{"formula": "Nb4AlC2", "sg": "Cmcm", "case": "Cd substituting for Al, 1 in 4", "xc": "DFT-PBEsol", "remark": "doubtful: it relaxed to a cell whose proportions differ from the given one's by over 8%", "substitution energy [eV]": 1.43}
{"formula": "C40 TaSi2", "case": "Au-for-Ta substitution, doped with 11.1% gold", "xc": "vdW-DF3-opt2", "density of states within about 0.4 eV of the Fermi level [states/eV per atom]": 0.309}
{"formula": "Mg3HfTi2N6(010)", "sg": "C2/m", "case": "film thickness 13.8 Å", "xc": "DFT-PBEsol", "ionization energy [eV]": 4.44}
{"formula": "MgIn2Se4", "sg": "P-42m", "case": "neutral Mg vacancy defect, vs. pure elements, 28 atoms/cell", "xc": "DFT-PBEsol", "formation energy [eV]": 3.96}
{"formula": "Y2Rh2Zn", "sg": "C2/c", "case": "(010) surface, 5.3 Å film", "xc": "WC", "density of states within about 0.2 eV of the Fermi level [states/eV per atom]": 0.569}
{"formula": "In2PSb", "sg": "P21/m", "xc": "PET-OMAD-S (machine-learned potential)", "shear modulus (Hill average) [GPa]": 16.54, "Young's modulus (Hill average) [GPa]": 44.85, "Poisson's ratio (Hill average)": 0.356, "longitudinal speed of sound in a polycrystal [km/s]": 3.324, "transverse speed of sound in a polycrystal [km/s]": 1.571, "elastic Debye temperature [K]": 183.2}
{"formula": "MgCd4S3Se2", "sg": "R3m", "xc": "PET-MAD-S 1.6 (machine-learned potential)", "formation energy [eV/atom]": -0.96}
{"formula": "Rb2K2HgP2", "sg": "R-3m", "case": "Sb substituting for P, 1 in 8", "xc": "AM05", "remark": "doubtful: it includes the strain energy of another functional's geometry", "substitution energy [eV]": -0.17}
{"formula": "Y2PdSe", "sg": "R-3m", "case": "(11-20) surface, 7.9 Å film", "xc": "TM", "work function [eV]": 3.28}
{"formula": "Pt2Ni3CuAl6", "sg": "Amm2", "case": "Au-for-Pt substitution (next to 8 Al, 1 Cu, 1 Ni and 4 Pt), 1 in every 4 substituted", "xc": "DFT-r2SCAN", "density of states within about 0.4 eV of the Fermi level [states/eV per atom]": 0.291}
{"formula": "SrO2(100)", "sg": "Immm", "case": "film thickness 10.5 Å", "xc": "DFT-HSE06", "mean distance to the nearest neighbour [Å]": 1.815, "distance between the film's outermost nuclei [Å]": 8.311, "shortest distance between two atoms [Å]": 1.466}
{"formula": "TiIrZnGa", "sg": "F-43m", "xc": "MACE-MPA-0 (machine-learned potential)", "remark": "doubtful: the cell is unstable against strain in DFT", "elastic constant C11 [GPa]": 172.4, "elastic constant C12 [GPa]": 178.0, "elastic constant C44 [GPa]": 79.76}
{"formula": "wurtzite-derived ZnSiN2", "case": "Nb-for-Si substitution, 1 in every 8 substituted", "xc": "DFT-r2SCAN", "calculated widest gap near the Fermi level [eV]": 2.839, "calculated gap between filled and empty levels [eV]": 0.662}
{"formula": "Nb2W2S7Te", "sg": "P3m1", "case": "neutral antisite Te on the S sublattice (site 1 of 7), vs. pure elements, 36 atoms/cell", "xc": "r2SCAN+D3(BJ)-ATM", "remark": "doubtful: it includes the strain energy of another functional's geometry", "formation energy [eV]": 1.52}
{"formula": "fergusonite YNbO4", "sg": "C2/c", "xc": "DSH", "calculated widest gap near the Fermi level [eV]": 6.430, "calculated gap between filled and empty levels [eV]": 6.430, "lab value": "band gap = 4.55 eV (monoclinic fergusonite, powder, UV-vis diffuse reflectance)"}
{"formula": "SnGe9", "sg": "I-4m2", "xc": "BLYP", "density of states within about 0.4 eV of the Fermi level [states/eV per atom]": 0.050}
{"formula": "Mn2Fe3Co2", "case": "(110) slab, approximately 11 Å thick, indexed in the ordered unit cell, with Pd on the outermost Co sites", "xc": "DFT-r2SCAN", "remark": "doubtful", "work function [eV]": 4.45}
{"formula": "Al3PAsSb", "sg": "C222", "xc": "DFT-PBEsol", "remark": "doubtful", "static dielectric constant": 12.1}
{"formula": "Li2Mg2BiAs", "sg": "P-4m2", "case": "Cu-for-Mg substitution, 1 in every 8 substituted", "xc": "PET-OMat-S (machine-learned potential)", "substitution energy [eV]": 1.42}
{"formula": "Sc5Ag4In(110)", "sg": "P4/mmm", "case": "film thickness 9.6 Å", "xc": "HSEsol", "remark": "doubtful: it includes the strain energy of another functional's geometry", "surface energy [J/m2]": 1.32}
{"formula": "layered LiNbO2", "case": "Pt-for-Nb substitution, 1 in every 8 substituted", "xc": "optB88-vdW", "remark": "doubtful", "net spin moment of the cell [μB]": 0.000, "largest spin moment on one atom [μB]": 0.000}
{"formula": "NiC2O4", "sg": "P21/c", "case": "neutral O vacancy defect (2-fold site), 28-site supercell", "xc": "PBEsol+DMFT", "remark": "not the ground state", "largest lasting moment of a d shell in the paramagnet [μB]": 1.898, "largest instantaneous moment of a d shell [μB]": 1.927}
{"formula": "Sb2SeTe2", "sg": "P-1", "case": "As substituting for Se (3-fold site), 1 in 6", "xc": "HSE06+D3(BJ)", "calculated gap between filled and empty levels [eV]": 0.000}
{"formula": "Ca2BiAs", "sg": "P4/mmm", "xc": "WC", "remark": "doubtful: it includes the strain energy of another functional's geometry", "formation energy [eV/atom]": -0.89}
{"formula": "monoclinic Y2O3", "case": "Cd-for-Y substitution (site 1 of 3), 1 in every 18 substituted", "xc": "r2SCAN+rVV10", "substitution energy [eV]": 8.48}
{"formula": "W2MoN3(11-20)", "sg": "P-6m2", "case": "film thickness 5.7 Å", "xc": "DFT-PBEsol", "density of states within about 0.2 eV of the Fermi level [states/eV per atom]": 0.399}
{"formula": "MnNiSn(11-20)", "sg": "P63/mmc", "case": "film thickness 8.6 Å", "xc": "rMS-RPBEl", "density of states within about 0.2 eV of the Fermi level [states/eV per atom]": 0.577, "spin polarisation near the Fermi level [%]": -28.35, "largest spin moment on one atom [μB]": 3.975}
{"formula": "Y2AgZn4Al3", "sg": "P-4m2", "case": "neutral Al vacancy defect (4-fold site), vs. pure elements, 30 atoms/cell", "xc": "DFT (LDA)", "remark": "doubtful: it includes the strain energy of another functional's geometry", "formation energy [eV]": 1.83}
{"formula": "Ga4BAs3Sb2(11-20)", "sg": "R3m", "case": "film thickness 6.0 Å", "xc": "DFT-HSE06", "calculated smallest direct gap [eV]": 0.602}
{"formula": "BaAlGaSe4", "sg": "Ama2", "xc": "AM05", "mean electron effective mass [m_e]": 0.45}
{"formula": "AgCu4Al3", "sg": "P3m1", "case": "Au substituting for Cu (next to 6 Al and 6 Cu), 25% Au", "xc": "DFT-r2SCAN", "lattice constant a [Å]": 2.827, "lattice constant c [Å]": 16.95, "mean distance from the doped site to its 12 nearest neighbours [Å]": 2.810, "change in volume per atom [%]": 6.555}
{"formula": "YZnSbO", "sg": "P4/nmm", "case": "neutral Sb vacancy defect, 32-site supercell", "xc": "WC", "remark": "doubtful", "net spin moment of the cell [μB]": 0.000, "largest spin moment on one atom [μB]": 0.000}